Calculated properties

When a 2D slab of hexagonal titanium disulphide (TiS2) [P63mc, no. 186] (5 layers) is calculated with rVV10 (remark: doubtful: the gap is so narrow that the bands may be crossed or inverted), the calculated band gap is 0.0 eV. In the lab, TiS2 (P-3m1) shows a band gap of 1.0 eV (film, 1 layer, ARPES).